Calculated properties

Task: estimate the GFN1-xTB (tight binding) result for zinc-blende SiGe (ε_[111] = +2%, uniaxial) (remark: without LO-TO splitting).
Answer: highest zone-center phonon 330 cm⁻¹
As measured, Si0.5Ge0.5 (diamond-type random alloy, Fd-3m) has a highest zone-centre phonon of 490 cm⁻¹ (film, 300 K, Raman scattering).

Task: estimate the DFT-PBE result for LaFeCrO4 (No. 160).
Answer: spin polarisation near the Fermi level -30.83 % and largest spin moment on one atom 3.766 μB